Calculated properties

crystal & space group & method & volume [Å³/atom] & experiment \\
\hline
Li2PO2N & Cmc21 & r²SCAN+rVV10 & 9.4 & - \\
Be$_{3}$CuMo$_{2}$ & P6$_{3}$/mmc & r²SCAN & 10.9 & - \\
Cu$_{3}$LiZn$_{2}$ & P$\bar{3}$m1 & r²SCAN & 12.2 & - \\
I$_{4}$In$_{3}$Rb$_{3}$Te$_{4}$ & P222 & r²SCAN & 42.7 & - \\
AsPb$_{3}$Zr$_{5}$ & P6$_{3}$/mcm & r²SCAN & 22.2 & - \\
GaGe$_{2}$KO$_{6}$ & C222$_{1}$ & r²SCAN & 16.4 & - \\
NaAu(IO3)4 & P1 & r²SCAN & 15.7 & volume 15.52 Å³/atom (293 K, diffraction) \\
Cl$_{6}$EuSnYb & P$\bar{6}$ & r²SCAN+rVV10 & 23.4 & - \\